Simulation summary

When LaS6Ti2Y (space group Fm-3m) is calculated with DFT (PBEsol), the energy of formation is -1.53 eV/atom. Experiment gives NNb (Fm-3m) a volume of 10.52 Å³/atom (diffraction). When delta-NNb is calculated with DFT (PBEsol), the volume is 10.4 Å³/atom. When Ba4Ti2PtO10 (space group Cmce) (+3% uniaxial strain along [010]) is calculated with r2SCAN meta-GGA (remark: doubtful), the mean electron mass is 1.58 m_e. When a sheet of BiSbTe3 is calculated with PBE+D3, the electron affinity is 4.36 eV. When Ga4Ni7Zn3 (space group R3) is calculated with DFT (PBE), the net moment is 0.00 μB/atom. We ran MACE-MPA-0 (machine-learned potential) on OSb2Si2 (space group I4/mmm) and found that its volume is 27.3 Å³/atom. When Ti3SiO8 (space group C2/m) is calculated with SevenNet-0 (machine-learned potential), the volume is 10.0 Å³/atom. When B3COs2 (space group Pmn21) (external pressure of 8 GPa) is calculated with DFT (PBE), the lattice constant a is 2.823 Å, the lattice constant b is 8.263 Å, the lattice constant c is 4.582 Å, the density is 13.20 g/cm³, the mean distance to the nearest neighbour is 1.865 Å and the shortest distance from B to its first shell of neighbours is 1.668 Å.